DFT results

crystal & space group & system & functional & remark & result & experiment \\
\hline
B2 RbF & - & - & r2SCAN+rVV10 & - & K_0 41 GPa & RbF (Fm-3m): bulk modulus = 26.68 GPa (298 K, isothermal) \\
orthorhombic HfK₂GeO₅ & Cmcm, orthorhombic & - & DD-RSH-CAM with spin-orbit coupling & - & theoretical energy band gap 7.39 eV & - \\
monoclinic CrIn₃₇MgLiN₄₀ & Pm, monoclinic & - & DFT-r2SCAN & - & formation enthalpy -0.11 eV per atom & - \\
tetragonal Sc₃₅GeN₃₂ & P4/mmm, tetragonal & - & DFT-r2SCAN & - & modulus of elasticity in shear 146 GPa; elastic modulus 348 GPa & - \\
Sr3Hf2O7 & Cmc21 & - & DFT-r2SCAN & - & theoretical energy band gap 4.79 eV & - \\
monoclinic RuHg₆Ag₁₆NaSi₈O₃₂ & C2, monoclinic & - & DFT-HSE06 & - & theoretical energy band gap 1.43 eV & - \\
monoclinic TaZn₂Cu₃O₆ & C2/m, monoclinic & - & the study of doping limits (r2SCAN, against HSE06's band edges) & - & p-type doping limit above the VBM 0.09 eV; n-type Fermi-level limit below E_C 1.73 eV & - \\
rhombohedral Ba₆Sb₂Te₃ & R3̄c, rhombohedral & - & DFT-HSE06 & - & theoretical energy band gap 1.32 eV & - \\
rhombohedral Al₄B₆O₁₅ & R3, rhombohedral & - & DFT-r2SCAN & - & dE_g/dT near 300 K (fixed lattice, r2SCAN phonons) -0.612 meV/K & - \\
La2SnTe & R-3m & - & DFT-r2SCAN & - & average volume per atom 35.6 Å3/atom & - \\
Hg3Nb13N12 & P-6m2 & pH: 7 & a Pourbaix diagram (r2SCAN, with tabulated energies of ions and oxides) & - & energy above the Pourbaix hull at pH = 7 and E = 1.23 V 3.91 eV per atom; proportion of atoms other than O and H forming aqueous or gaseous species at 1.23 V and pH 7 43 %; volume ratio of oxygen-containing solid products to the parent phase at pH 7 and 1.23 V 1.9 & - \\
Na7EuBe8GeO4(AsO4)7 & C2 & - & DFT-r2SCAN & - & average volume per atom 12.3 Å3/atom & - \\
cubic NiMgTb₄ & F4̄3m, cubic & - & DFT-r2SCAN & - & average volume per atom 26.3 Å3/atom & - \\
monoclinic Sc₇ZrV₇O₃₂C (201̄) surface & Cm, monoclinic & - & DFT-r2SCAN & - & E_surf 0.58 J/m² & - \\
TbIr2P & P21/c & (013) surface & DFT-r2SCAN & - & work function Φ 3.90 eV & - \\
MgCuGaSn3As6 & P-42m & - & r2SCAN+rVV10 & without spin-orbit coupling & theoretical energy band gap 0.00 eV & - \\
orthorhombic Sc₂GeSe & Cmcm, orthorhombic & - & DFT-r2SCAN & - & average volume per atom 19.7 Å3/atom & - \\
triclinic FeK₄Sb₃S₈ & P1̄, triclinic & - & r2SCAN+rVV10 & - & maximum local magnetic moment 3.48 μB; μ_0M_s 0.00 T; FM stabilisation energy against the most favourable competing order -213 meV per magnetic atom & - \\
orthorhombic Zn₄Mg₅Li₁₂S₁₅ & Imm2, orthorhombic & - & DFT-r2SCAN & - & average volume per atom 18.2 Å3/atom & - \\
orthorhombic V₂O₅ & Pnnm, orthorhombic & - & r2SCAN+U & - & theoretical minimum direct band gap 1.41 eV & V2O5 (Pmmn): smallest direct gap = 2.3 eV (powder, diffuse reflectance) \\
tetragonal Ir₅Ge₂B & I4/mcm, tetragonal & - & DFT-r2SCAN & - & calculated density 16.95 g cm⁻³; signed distance to the hull of all other phases (positive above) 380 meV per atom; cohesive energy 6.06 eV per atom; total DOS at the Fermi energy 0.73 per eV per atom & - \\
K6Sn2SiS9 & Pnma & (011) surface & DFT-r2SCAN & perhaps lowered by a distortion & E_surf 0.22 J/m² & - \\
GaSb (110) surface & - & - & r2SCAN+rVV10 & - & E_surf 0.69 J/m² & - \\
rhombohedral YNaTe₂ & R3̄m, rhombohedral & - & r2SCAN+rVV10 & - & modulus of elasticity in shear 22 GPa; elastic modulus 54 GPa & - \\